Computed values

With DFT-r2SCAN, we obtain for BeInGaSe₄ (I4̄, No. 82) a volume of 24.1 Å³/atom.

With DFT-r2SCAN, we obtain for Zr₆CoSb₂ (P6̄2m, No. 189) a volume of 21.2 Å³/atom.

Calculations on Cu2S (P43212) with r²SCAN+rVV10 yield a volume of 14.3 Å³/atom. Experiment gives Cu2S (P43212) a volume of 15.02 Å³/atom (diffraction).

With DFT-r2SCAN, we obtain for Cd₂Mn₃O₈ (C2/m, No. 12) a volume of 11.2 Å³/atom. In the lab, Cd2Mn3O8 (C2/m) shows a volume of 11.22 Å³/atom (diffraction).

Calculations on GaAlN₂ (Pna2₁, No. 33) with rev-vdW-DF2 yield a volume of 11.1 Å³/atom.

With DFT-r2SCAN, we obtain for Sc2IrIn (P4/mmm) a volume of 19.6 Å³/atom.

With DFT-r2SCAN, we obtain for L10 FeNi (P4/mmm, No. 123) a volume of 11.1 Å³/atom. Experimentally, it has a volume of 11.49 Å³/atom (diffraction).

With HSEsol, we obtain for HgZn3Se4 (Pmn21) a volume of 23.7 Å³/atom.

Calculations on Pb15TiO17 (Pmm2) with r²SCAN+rVV10 yield a volume of 18.6 Å³/atom.

With r²SCAN+rVV10, we obtain for Rb₂Tl₄O₇ (P3̄1m, No. 162) a volume of 16.9 Å³/atom.

Calculations on K₂BaCdP₂ (Pmc2₁, No. 26) with DFT-r2SCAN yield a volume of 28.8 Å³/atom.

Calculations on Mg₂B (Fm3̄m, No. 225) with DFT-r2SCAN yield a volume of 16.1 Å³/atom.

Calculations on Y2ZrN3 (P-3m1) with DFT-r2SCAN yield a volume of 13.6 Å³/atom.

With r²SCAN+rVV10, we obtain for Cs₂AsTe₃ (P2₁/c, No. 14) a volume of 42.1 Å³/atom.

With DFT-HSE06, we obtain for β-aluminum titanate a volume of 10.1 Å³/atom.

With DFT-r2SCAN, we obtain for K₂La₂Ti₃O₁₀ (I4/mmm, No. 139) a volume of 13.2 Å³/atom.